Simulation summary

* KNaGa2O4 (#82): HSE06 calculated energy band gap 4.59 eV
* monoclinic InGaO3: r2SCAN calculated energy band gap 2.34 eV; vs expt.: band gap = 3.3 eV (β-Ga2O3 type, approximate)
* Ca3N4 (#12): HSE06 calculated energy band gap 0.24 eV
* Li6Ta7N14 (#148): r2SCAN calculated energy band gap 0.00 eV
* GeSi2O6 (#60): HSE06 calculated energy band gap 5.59 eV
* magnesium tantalate (#162): HSE06 calculated energy band gap 5.18 eV; vs expt.: MgTa2O6 (P42/mnm): optical gap = 4.28 eV (at an unstated temperature, from the absorption edge in transmission, on a single crystal)
* AgHg2BS4 (I-42m): r2SCAN calculated energy band gap 0.61 eV
* CaMg3Se4 (#164): HSE06 calculated energy band gap 3.11 eV
* Nd2(C2H10N2)(SO4)4 (#2): HSE06 (remark: 4f levels left out) calculated energy band gap 7.65 eV
* ScInB (P-3m1): r²SCAN+rVV10 calculated energy band gap 0.00 eV
* HfNTe (#13): HSE06 calculated energy band gap 0.27 eV
* LaCoAl (#62): r2SCAN calculated energy band gap 0.00 eV
* CoGe3 (Cmmm): r2SCAN calculated energy band gap 0.00 eV
* Zn3GaS4Cl (#82): r²SCAN+rVV10 calculated energy band gap 2.44 eV
* LiCdAlF6 (#182): HSE06 calculated energy band gap 7.57 eV
* Ir2SnSb (#59): r2SCAN calculated energy band gap 0.00 eV